First-principles data

BLYP run on Na2Bi2O2SSe [No. 99], [001] axis strained uniaxially by +0.75% finished: E_strain = 0.192 meV/atom, uniaxial stress σ (positive in tension) = 0.517 GPa
DFT-HSE06 run on Na2CdCl2Br2 [No. 139] (remark: without LO-TO splitting) finished: highest optical phonon frequency at Γ = 251 cm⁻¹
DFT-PBEsol run on NaBaP [P4/nmm] finished: Debye temperature derived from elastic moduli = 249.9 K
rVV10 run on VReS3Se [P3m1] finished: elastic constant C33 = 77.78 GPa, elastic constant C44 = 16.01 GPa, Poisson's ratio (Voigt–Reuss–Hill average) = 0.262
DFT-PBEsol run on chalcopyrite BeSiN2 [I-42d], at 5 GPa finished: minimum optical phonon frequency ω_min at the Γ point (imaginary modes negative) = 429.3 cm⁻¹, κl,avg (300 K) = 216.8 W/mK, phonon thermal conductivity κph in the plane normal to c at room temperature = 206.4 W/mK, lattice thermal conductivity in the c direction at room temperature = 237.5 W/mK, mean κ_lat of the monoisotopic crystal at room temperature = 228.4 W/mK
DFT-HSE06 run on GeAs [No. 107] (remark: without LO-TO splitting) finished: highest optical phonon frequency at Γ = 245 cm⁻¹ [measured: GeAs (C2/m): highest zone-centre phonon = 308 cm⁻¹ (single crystal, polarized Raman)]
DFT-r2SCAN run on MgCdO2 [No. 166], (0001) plane strained biaxially by +1.6% finished: strain perpendicular to the (0001) plane = -1.075 %
DD-PBE0 run on AlBN2 [No. 160], under biaxial strain of +3% in the (0001) plane, other dimensions fixed finished: calculated direct band gap = 5.642 eV
MACE-MPA-0 (machine-learned potential) run on TiCo2ZnGe2 [No. 164] (remark: without LO-TO splitting) finished: highest optical phonon frequency at Γ = 259 cm⁻¹
HISS run on AlB2 [No. 191], uniaxial strain ∥ [0001]: +1%, transverse dimensions constant finished: mean density of states in a window of roughly ±0.2 eV centred on EF = 0.105 states/eV per atom, E_strain = 1.198 meV/atom, uniaxial stress σ (positive in tension) = 4.003 GPa
DD-RSH-CAM run on CdZn3Se3Te [No. 156], lattice fixed to that of MgZn3Se3Te finished: calculated direct band gap = 1.887 eV
PET-OMAD-S (machine-learned potential) run on TiRuCuSn [No. 119] (remark: without LO-TO splitting) finished: highest optical phonon frequency at Γ = 249 cm⁻¹
DFT-r2SCAN run on KLiZrF6 [No. 149] finished: minimum optical phonon frequency ω_min at the Γ point (imaginary modes negative) = 88.72 cm⁻¹, average high-frequency dielectric constant = 1.954, orientationally averaged refractive index in the long-wavelength limit = 1.398, birefringence (ne − no) = -0.029
AM05 run on ZrSi2C3 [No. 44], [010] axis strained uniaxially by -1.5% finished: calculated direct band gap = 0.359 eV
optB88-vdW run on TaRu2Ge [No. 225] finished: volume per atom = 15.1 Å³ per atom
LC-ωPBE run on Li2MgZnBi2 [No. 115] finished: calculated bandgap energy = 4.30 eV